OsRu<sub>3</sub>As<sub>8</sub> in C2/m by PET-OMat-S (machine-learned potential) (remark: without LO-TO splitting) → top zone-centre optical mode 300 cm-1
Zn3S2Se in P3m1 by PET-OMAD-S (machine-learned potential) (remark: without LO-TO splitting) → top zone-centre optical mode 329 cm-1
AgBiPI in R3m by PET-OMat-S (machine-learned potential) (remark: without LO-TO splitting) → top zone-centre optical mode 255 cm-1
ordered Sn<sub>0.1</sub>Si<sub>0.9</sub> in Imm2 by GFN1-xTB (tight binding) (remark: without LO-TO splitting) → top zone-centre optical mode 473 cm-1
hcp magnesium metal in P6<sub>3</sub>/mmc, at 8 GPa by DFT (PBE) (remark: without LO-TO splitting) → top zone-centre optical mode 306 cm-1 [experimental value: Mg (hcp, P63/mmc) at ambient pressure: highest zone-centre phonon 7.23 THz, or 241 cm⁻¹ (290 K, Γ3+ mode, from force-constant fit to measured phonon data)]
aluminium diboride in P6/mmm by DFT (PBEsol) (remark: without LO-TO splitting) → top zone-centre optical mode 988 cm-1 [experimental value: highest zone-centre phonon 980 cm⁻¹ (hexagonal AlB2-type, Raman scattering)]
CdZnSSe in Pmm2, -1% biaxial strain in the (010) plane by DFT (PBE) (remark: without LO-TO splitting) → top zone-centre optical mode 259 cm-1
TiWC in P3m1 by PET-OMat-S (machine-learned potential) (remark: without LO-TO splitting) → top zone-centre optical mode 669 cm-1
CoCl2, sheet by DFT (PBE) (remark: without LO-TO splitting) → top zone-centre optical mode 243 cm-1
ordered In<sub>0.5</sub>Ga<sub>0.5</sub>S in P-6m2, biaxial ε<sub>∥</sub> = +3%, (0001) plane by optB88-vdW (remark: without LO-TO splitting) → top zone-centre optical mode 308 cm-1
beta-caesium chloride, uniaxial [110] strain of +2%, laterally clamped by DFT (PBEsol) (remark: without LO-TO splitting) → top zone-centre optical mode 99 cm-1 [experimental value: CsCl (Pm-3m): highest zone-centre phonon 101 cm⁻¹ (film, far-infrared transmission)]
ScAu2CrO4 in P-3m1 by MACE-MPA-0 (machine-learned potential) (remark: without LO-TO splitting) → top zone-centre optical mode 628 cm-1
t-lanthanum orthoniobate, at 6 GPa by DFT (PBE) (remark: without LO-TO splitting) → top zone-centre optical mode 795 cm-1 [experimental value: LaNbO4 (monoclinic fergusonite, C2/c) at ambient pressure: highest zone-centre phonon 803.4 cm⁻¹ (powder, 300 K, Raman spectroscopy)]
InScAl<sub>2</sub>N<sub>4</sub> in P3m1, at 6 GPa by DFT (PBE) (remark: without LO-TO splitting) → top zone-centre optical mode 767 cm-1
AlNO4 in I-4 by DFT (PBEsol) (remark: without LO-TO splitting) → top zone-centre optical mode 941 cm-1
MgCd2PAs in P3m1 by DFT (PBEsol) (remark: without LO-TO splitting) → top zone-centre optical mode 219 cm-1
HfTi<sub>2</sub>VSi<sub>4</sub> in Pmmm by DFT (PBE) (remark: without LO-TO splitting) → top zone-centre optical mode 379 cm-1
ordered Mg<sub>0.5</sub>Cd<sub>0.5</sub>Te in P-4m2, -1.2% strain applied along the [001] axis by PBE+D3(BJ) (remark: without LO-TO splitting) → top zone-centre optical mode 273 cm-1
InGaAlSb<sub>3</sub> in P3m1 by PET-OMat-S (machine-learned potential) (remark: without LO-TO splitting) → top zone-centre optical mode 302 cm-1
Se in P3121, +1.5% biaxial strain in the (0001) plane, other dimensions held by PBE+D3(BJ) (remark: without LO-TO splitting) → top zone-centre optical mode 204 cm-1 [experimental value: unstrained Se (trigonal, P3121): highest zone-centre phonon 237 cm⁻¹ (A1 Raman)]
PtCuAl<sub>2</sub> in P4/mmm by SevenNet-0 (machine-learned potential) (remark: without LO-TO splitting) → top zone-centre optical mode 283 cm-1
PbZnSSe in P3m1 by PET-OMat-S (machine-learned potential) (remark: without LO-TO splitting) → top zone-centre optical mode 285 cm-1
akimotoite (magnesium metasilicate) in R-3, biaxial ε<sub>∥</sub> = -1.5%, (0001) plane by r2SCAN meta-GGA (remark: without LO-TO splitting) → top zone-centre optical mode 817 cm-1 [experimental value: unstrained MgSiO3 (R-3): highest zone-centre phonon 802 cm⁻¹ (powder, 293 K, Raman spectroscopy)]
Ba<sub>2</sub>SnTiO<sub>6</sub> in Fm-3m, biaxial ε<sub>∥</sub> = -2%, (001) plane by DFT (PBE) (remark: without LO-TO splitting) → top zone-centre optical mode 756 cm-1